Calculated properties

GGA-PBE run on gallium(III) nitride (Cmc21), carbon on the nitrogen site, biaxial ε∥ = +1.5% on (11-20), doping level 1/16 finished: energy of substitution = 3.29 eV
GGA-PBE run on TlGaSSe, neutral Tl-on-Ga antisite in a sheet, 36-atom cell (remark: doubtful) finished: electron affinity χ = 4.95 eV
HSE run on 3C-silicon carbide finished: calculated bandgap = 2.25 eV; vs measured: band gap = 2.42 eV (cubic)
PBE+D3(BJ) run on CsLaS2 (R-3m), neutral La vacancy, under +2% of biaxial strain in the (0001) plane (on the ordered crystal's own axes), 28-atom cell, from the pure elements (remark: doubtful: it includes the strain energy of another functional's geometry) finished: energy of formation = 10.22 eV
r²SCAN run on α-molybdenum diboride, (10-11) facet, 6.1 Å thick finished: density of electronic states g(E) within roughly 0.2 eV on either side of the Fermi level = 0.364 states/eV per atom
GGA-PBEsol run on Pd3Pt2 (Immm), (110) facet, 9.1 Å thick finished: calculated bandgap = 0.00 eV
LDA run on columbite-type stannic oxide finished: calculated bandgap = 1.18 eV; vs measured: SnO2 (Pbcn): band gap = 3.74 eV (film, optical transmission)
r²SCAN run on PbSi5Ge6 (P3m1), bismuth on the silicon site (site 3 of 5), with 6.67% bismuth finished: density of electronic states g(E) within roughly 0.4 eV on either side of the Fermi level = 0.144 states/eV per atom
LDA run on AlSrGe (P-6m2), (11-20) facet, 6.5 Å thick (remark: doubtful: it includes the strain energy of another functional's geometry) finished: surface energy σ = 0.98 J/m^2
GGA-PBE run on bcc indium, (110) facet, 21.5 Å thick finished: average nearest-neighbour interatomic distance = 3.256 Å, film thickness (nucleus to nucleus) = 18.65 Å, shortest interatomic contact = 3.229 Å
HSE06@PBE run on CdMgTe2 (P3m1), (11-20) surface, 4.6 Å film finished: ionization potential = 6.25 eV
GGA-PBE run on awaruite (FeNi3), (111) facet, 8.2 Å thick finished: magnetization M = 1.23 μ_B/atom
rev-vdW-DF2 run on PtSnSe4 (P2/c) finished: a-axis lattice constant = 5.782 Å, lattice constant b = 7.641 Å, unit cell dimension c = 6.555 Å, crystallographic density Dx = 7.257 g/cc, average nearest-neighbour interatomic distance = 2.570 Å, lattice parameter β (conventional cell) = 95.70 degrees
MACE-MPA-0 (machine-learned potential) run on HCdOCl (P63mc), (11-20) facet, 9.1 Å thick finished: surface energy σ = 0.33 J/m^2
r²SCAN run on ScSbSeTe2, freestanding sheet (remark: doubtful) finished: ionization potential = 5.33 eV
PET-OMat-S (machine-learned potential) run on V2NbTa2C5 (Immm) finished: lowest ω_opt(Γ) (< 0 if imaginary) = 95.00 1/cm
GGA-PBEsol run on AuGaTe2 (R3m), (11-20) surface, 8.9 Å film finished: calculated minimum vertical band gap = 0.640 eV
GGA-PBE run on AuGaAl (F-43m), (110) surface, 10.8 Å film finished: vacuum work function = 4.46 eV
r2SCAN+D3(BJ) run on ordered W0.5Mo0.5SSe (Cm), freestanding sheet, 1 layer thick finished: electron affinity χ = 4.05 eV
LDA run on yttrium cobaltite (R-3c), (11-20) facet, 5.3 Å thick finished: electron affinity χ = 5.08 eV
GGA-PBE run on ZnMg2O3 (Immm), (001) facet, 18.2 Å thick finished: surface energy σ = 1.99 J/m^2
PET-MAD-S 1.6 (machine-learned potential) run on ordered Hg0.4Zn0.6S0.8Se0.2 (Imm2) finished: volume = 22.6 Å^3/atom
GGA-PBE run on ilmenite-type magnesium metatitanate finished: enthalpy of formation = -2.95 eV per atom; vs measured: formation enthalpy = -1570 kJ/mol (298 K, Kubaschewski's thermochemical tables)
PBE+D3(BJ) run on lithium persulfide (P63/mmc) finished: enthalpy of formation = -1.09 eV per atom